How well do first-principles methods describe C6H6IN (P32)?

Volume. Calculations give 11.4 Å³/atom with r2SCAN+rVV10. In the lab it is 11.92 Å³/atom (100 K, diffraction).